Simulation summary

Within r2SCAN+rVV10, Ag2PtBr4 (Cmce) is found to have an enthalpy of formation of -0.3 eV atom⁻¹. Within r2SCAN, CsFe2O3F (P6322) is found to have an enthalpy of formation of -1.9 eV atom⁻¹. Within PBE, Ni(OH)Cl (R3m) is found to have an enthalpy of formation of -0.8 eV atom⁻¹. Within r2SCAN, Y2CuBr (R-3m) is found to have an enthalpy of formation of -0.8 eV atom⁻¹. Within r2SCAN, Ga2B3P5O20 (C2) is found to have an enthalpy of formation of -2.4 eV atom⁻¹. Within r2SCAN, Sc3Pt4Al2 (P-62m) is found to have an enthalpy of formation of -1.0 eV atom⁻¹. Within r2SCAN, LiCuHgBr4 (I-4) is found to have an enthalpy of formation of -0.8 eV atom⁻¹. RbPbCl3 (P63) was studied in r2SCAN+rVV10, where its enthalpy of formation equals -1.7 eV atom⁻¹. Within r2SCAN+rVV10, Rb4CdCl6 (R-3c) is found to have an enthalpy of formation of -2.1 eV atom⁻¹. In experiments on it, the formation enthalpy is -2180 kJ/mol (by solution calorimetry). UNbO4(OH)2 (P21) was studied in r2SCAN+rVV10, where its enthalpy of formation equals -2.5 eV atom⁻¹. Within r2SCAN, ScCuAl (Amm2) is found to have an enthalpy of formation of -0.4 eV atom⁻¹. YbZrF6 (Fm-3m) was studied in PBE0, where its enthalpy of formation equals -4.0 eV atom⁻¹. Within HSEsol, CsSb (P3121) is found to have an enthalpy of formation of -0.5 eV atom⁻¹. Within r2SCAN, GeF4 (I4/mmm) (spin polarization neglected) is found to have an enthalpy of formation of -2.5 eV atom⁻¹. AgPb2BS4 (Amm2) was studied in r2SCAN+rVV10, where its enthalpy of formation equals -0.4 eV atom⁻¹. Within HSEsol, Tl3TaSe4 (I-43m) is found to have an enthalpy of formation of -0.6 eV atom⁻¹. Within r2SCAN+U, Na2Pb4V2O9 (C2) is found to have an enthalpy of formation of -1.7 eV atom⁻¹. Within r2SCAN, Ba6V2O11 (Pm) is found to have an enthalpy of formation of -2.9 eV atom⁻¹. PtGeTe3 (R3m) was studied in r2SCAN+rVV10, where its enthalpy of formation equals -0.3 eV atom⁻¹. Th3O2Te3Cl2 (P21/m) was studied in r2SCAN+rVV10, where its enthalpy of formation equals -2.6 eV atom⁻¹. LiMgFeF6 (Cmmm) was studied in r2SCAN+U, where its enthalpy of formation equals -3.2 eV atom⁻¹. CaAl2Se4 (Cccm) was studied in r2SCAN+rVV10, where its enthalpy of formation equals -1.4 eV atom⁻¹. Within r2SCAN, U3Pd2Ga9 (Immm) (spin polarization neglected) is found to have an enthalpy of formation of -0.2 eV atom⁻¹. Within r2SCAN+rVV10, UOF4 (R3m) is found to have an enthalpy of formation of -3.5 eV atom⁻¹. Experimentally, UOF4 (phase not stated) has a formation enthalpy of -1924.6 kJ/mol (298.15 K).